[DFT (r2SCAN)] orthorhombic PtSnS (Pca2_1, #29): electronic permittivity = 16.97, lowest optical vibration at Γ = 88 cm⁻¹, highest vibration at Γ, with the longitudinal shift = 330 cm⁻¹
[DFT (r2SCAN)] K4Cd6As5 (I4/mmm): net magnetic moment = 0.0 μB per atom
[DFT (PBEsol)] tetragonal La2Zn (I4/mmm, #139): density = 6.83 g/cm³, states at Fermi level = 1.19 per eV per atom
[DFT (r2SCAN)] tetragonal KMgP (P4/nmm, #129): electronic permittivity = 5.34, lowest optical vibration at Γ = 108 cm⁻¹, highest vibration at Γ, with the longitudinal shift = 365 cm⁻¹, polar coupling factor 1/ε∞ − 1/ε0 = 0.0890
[DFT (PBEsol)] tetragonal Mg2PdPt (I4/mmm, #139): phonon-limited resistivity at 300 K along the best direction = 2.33 μΩ cm, ratio of the highest to the lowest resistivity by direction = 1.48, phonon-limited resistivity at 77 K by Ziman's formula = 0.54 μΩ cm, rise of the phonon-limited resistivity with temperature at 300 K = 0.36 % per K, Drude lifetime of the electrons at 300 K = 36.2 fs, plasma energy in PBEsol = 6.74 eV
[r2SCAN+D3] orthorhombic Sb2OF4 (Imm2, #44): volume = 20 Å³ per atom
[r2SCAN+rVV10] anticotunnite lithium sulfide: volume = 14 Å³ per atom [lab value: Li2S (Fm-3m): volume 15.62 Å³/atom (diffraction)]
[DFT (r2SCAN)] La2O3 (Cmc21): calculated least direct gap = 4.12 eV [lab value: La2O3 (C-form, Ia-3): optical gap 5.6 eV (film, onset of strong absorption, UV absorption edge)]
[DFT (r2SCAN)] tetragonal Sc2CoIn (P4/mmm, #123) (remark: the magnetic order is undecided): largest atomic moment = 1.58 μB, magnetisation = 0.15 T, size of the spin polarisation at Fermi level = 9 %, lead of parallel spins over the best other order = 4 meV per magnetic atom
[DFT (r2SCAN)] orthorhombic Ra2PbF6 (Immm, #71): electronic permittivity = 2.56, lowest optical vibration at Γ = -46 cm⁻¹, highest vibration at Γ, with the longitudinal shift = 320 cm⁻¹
[DFT (r2SCAN)] orthorhombic KAuO2 (potassium aurate) (Pmmm, #47): electronic permittivity = 4.25
[DFT (r2SCAN)] rhombohedral Ca3CoScO6 (R-3c, #167): calculated band gap = 2.5 eV
[HSE06, on the structure from r2SCAN] triclinic HgZnPO4 (P-1, #2): electronic permittivity in HSE06 = 2.96
[hybrid DFT (HSE06)] Te2Cl (C2/m): calculated band gap = 1.2 eV
[hybrid DFT (HSE06)] trigonal Th2N2Se (P-3m1, #164): calculated least direct gap = 2.47 eV
[DFT (r2SCAN)] tetragonal ScTaO4 (scandium tantalate) (I-4m2, #119): formation energy = -3.5 eV per atom
[r2SCAN, of the electrons alone, at long wavelengths] LiMgBN2 (I-4m2): refractive index = 1.731, birefringence = 0.226
[r2SCAN+rVV10] monoclinic Li3Bi3Se2S4 (C2/m, #12): density = 5.83 g/cm³, energy above competing phases = 11 meV/atom, cohesive energy = 3.36 eV/atom
[r2SCAN+rVV10] tetragonal ordered In0.25Al0.75Sb (I-42m, #121): hole mass in the heaviest direction = 0.38 mₑ, holes' distance to the next band at their edge = 0.00 eV, electrons' least distance to the next band, among the states near their edge = 0.19 eV, holes' least distance to the next band, among the states near their edge = 0.00 eV, distance from the electrons' edge to the other spin's = 0.00 eV, distance from the holes' edge to the other spin's = 0.00 eV
[DFT (r2SCAN)] TiNb10Cu (P4/nmm): formation energy = 0.0 eV per atom
[Boltzmann equation in PET-OMAD, on a structure that the potential relaxed and DFT didn't] orthorhombic Cs2HfAs2 (Ibam, #72), temperature: 300: mean lattice thermal conductivity at 300 K by the Boltzmann equation in a learned potential = 0.61 W/(m K), lattice thermal conductivity in its best direction at 300 K by the Boltzmann equation in a learned potential = 1.14 W/(m K), lattice thermal conductivity in its worst direction at 300 K by the Boltzmann equation in a learned potential = 0.25 W/(m K), ratio of the best direction's lattice thermal conductivity to the worst's at 300 K by the Boltzmann equation in a learned potential = 4.61, mean lattice thermal conductivity with one isotope of each element at 300 K by the Boltzmann equation in a learned potential = 0.61 W/(m K), mean width of the phonons, as a share of their frequency, at 300 K by the Boltzmann equation in a learned potential = 4.0 %
[DFT (r2SCAN)] monoclinic B4P4N4Se3 (C2/m, #12): net magnetic moment = 0.0 μB per atom
[derived from G0W0 from r2SCAN] rhombohedral Sb2TeSe2 (R3m, #160): calculated mismatch between the G0W0 gap and 0.8 eV = 0.48 eV
[DFT (r2SCAN)] rhombohedral Pb2HoSbO6 (R-3, #148), spin polarisation off: volume = 14 Å³ per atom